According to r2SCAN, Li4Cu6PS5 in P-6m2 has a cell volume per atom of 15.6 Å^3/atom. According to r2SCAN, Li2CrMoS4 in P2/m has a density of 3.72 g/cc, an energy above the convex hull of competing phases of 61 meV/atom and a crystal binding energy relative to isolated atoms of 4.17 eV/atom. As measured, TlLuTe2 (α-NaFeO2 type, R-3m) has a density of 7.73 g/cm³ (X-ray density). At the r2SCAN+rVV10 level, TlLuTe2 in R3m shows a density of 7.88 g/cc, an energy above the convex hull of competing phases of 15 meV/atom and a crystal binding energy relative to isolated atoms of 4.10 eV/atom. According to r2SCAN+rVV10, At2ICl in Pm has a cell volume per atom of 40.8 Å^3/atom. At the HSE06 level, Cs2BiTaO6 in Fm-3m shows a computed direct band gap of 1.17 eV. According to r2SCAN, hcp scandium trihydride in P6_3/mmc has a net spin moment of 0.00 μB per atom. At the r2SCAN+U level, LuFeO2(OH)2 in Cc shows a computed direct band gap of 2.91 eV. When AgCoF5 (C2/c) is measured, the volume is 13.41 Å³/atom (293 K, diffraction). At the r2SCAN+U level, AgCoF5 in C2/c shows a cell volume per atom of 13.7 Å^3/atom. At the HSE06 level, RbCuMnSe2 in I-4m2 shows a computed bandgap energy of 2.55 eV. At the HSE06, on r2SCAN+rVV10's cells level, rubidium telluride (Rb2Te) in P6_3/mmc shows a rate of change of the HSE06 band gap with pressure of 168 meV per GPa and a volume deformation potential a_V of the HSE06 gap of -2.59 eV. At the r2SCAN level, MgCoSb in F-43m shows a cell volume per atom of 18.3 Å^3/atom. At the r2SCAN level, Li3Mo2N4 in R-3m shows a density of 5.46 g/cc, a crystal binding energy relative to isolated atoms of 4.66 eV/atom and a density of states at the Fermi level of 0.20 per eV per atom. In the lab, ZrZn2 (Fd-3m) shows a volume of 16.86 Å³/atom (diffraction). At the r2SCAN level, ZrZn2 in P6/mmm shows a cell volume per atom of 17.0 Å^3/atom. As measured, CoSbS (Pmn21) has a volume of 17.15 Å³/atom (diffraction). According to r2SCAN, CoSbS in P213 has a cell volume per atom of 16.5 Å^3/atom. According to r2SCAN+rVV10, SrMn2Sb2 in P-3m1 has a computed direct band gap of 1.23 eV. At the r2SCAN+U level, V3F8 in C2/m shows an exchange splitting of the conduction band minimum of 1.92 eV. According to HSE06, KF2 in I4/mmm has a computed direct band gap of 2.70 eV. At the r2SCAN level, Ce2Ni2Sn7As9 in P-3m1 shows a formation energy from the elements of -0.39 eV/atom. According to r2SCAN, half-Heusler HfIrAs has a formation energy from the elements of -1.00 eV/atom. As measured, Ba2MnUO6 (Fm-3m) has a Curie temperature of 55 K. According to r2SCAN+U fit to orders, Monte Carlo, Ba2MnUO6 in Fm-3m has a Curie temperature from energy mapping of 46 K. At the r2SCAN level, Sr2FeRuO6 in C2/m shows a computed direct band gap of 1.06 eV. At the r2SCAN level, ThMn2P2 in I4/mmm shows a cell volume per atom of 17.1 Å^3/atom. According to HSEsol, SrMgZnN2 in P3m1 has a computed direct band gap of 2.22 eV, a density of 5.07 g/cc and an energy above the convex hull of competing phases of 1 meV/atom. According to r2SCAN+U, vanadyl dichloride (VOCl2) in Imm2 has a net spin moment of 0.00 μB per atom.